Calculated properties

| crystal | space group | system | theory | calculated bandgap energy [eV] | measured |
|---|---|---|---|---|---|
| cubic Al3 As4 In1 | P-43m, No. 215 | +1.5% strain applied along the [001] axis | B3LYP | 2.33 | - |
| tetragonal Ca1 O6 Sr1 Zr2 | P4/mmm, No. 123 | - | DFT (LDA) | 3.28 | - |
| cubic Cl6 Cs2 Li1 Lu1 | Fm-3m, No. 225 | - | DFT-r2SCAN | 5.86 | - |
| cubic In1 Mo1 | Pm-3m, No. 221 | - | revPBE | 0.00 | - |
| cubic Mn1 S1 | F-43m, No. 216 | at 2 gigapascals | DFT-PBE | 0.00 | - |
| 4H-SiC | - | +2.4% biaxial strain parallel to (0001) | HSE06@PBE | 3.00 | unstrained SiC (4H, P63mc): band gap = 3.26 eV (300 K) |
| trigonal S4 Se4 Ta1 W3 | P3m1, No. 156 | - | PBE+D3(BJ) | 0.00 | - |
| tetragonal Al2 Cu1 Rh1 | P4/mmm, No. 123 | -2% biaxial strain parallel to (001) | DFT-PBE | 0.00 | - |
| tetragonal C4 Nb1 W3 | P4/mmm, No. 123 | - | rev-vdW-DF2 | 0.00 | - |
| tetragonal Ba1 O6 Pb1 Zr2 | P4/mmm, No. 123 | +1% biaxial strain parallel to (001) | revPBE | 3.24 | - |
| ThCr2Si2-type SrPd2Sb2 | I4/mmm, No. 139 | +1.5% equibiaxial strain in (001), other strain components zero | DFT-PBE | 0.00 | unstrained SrPd2Sb2 (ThCr2Si2 type, I4/mmm): band gap = 0 eV (a metal, no gap) |
| cubic BaTiO3 | - | +3.6% shear, axes [001] and [110] | DFT-HSE06 | 3.08 | unstrained BaTiO3 (Pm-3m): band gap = 3.41 eV (thermal gap from high-temperature equilibrium conductivity (above 600 C), conductivity minimum vs PO2) |
| trigonal Li1 Mo3 S6 | P-3m1, No. 164 | at 1.5 gigapascals | GFN1-xTB (tight binding) | 0.00 | - |
| monoclinic Ge1 N4 Si2 | P21/m, No. 11 | -3% biaxial strain parallel to (001) | PBE0@PBE | 5.99 | - |
| LaScO3 | P3m1 | - | DFT-r2SCAN | 4.00 | LaScO3 (Pnma): band gap = 6.0 eV (onset of optical conductivity) |
| 4H-ZnS | P63mc | +4.5% shear strain between [11-20] and [1-100] | r2SCAN+D4 | 2.68 | unstrained ZnS (4H, P63mc): band gap = 3.85 eV |